{"compound": "XeCl2", "space_group": "P2/c", "method": "DFT-HSE06", "calculated direct band gap [eV]": 4.11}
{"compound": "LiAlF4 (lithium tetrafluoroaluminate)", "space_group": "Cmc2_1", "method": "DFT-r2SCAN", "calculated direct band gap [eV]": 8.29}
{"compound": "Cd4N2Te", "space_group": "R3", "method": "DFT-r2SCAN", "calculated direct band gap [eV]": 0.80}
{"compound": "rhombohedral lanthanum tungsten nitride", "method": "DFT-HSE06", "calculated direct band gap [eV]": 2.26, "expt.": "smallest direct gap = 2.2 eV (powder)"}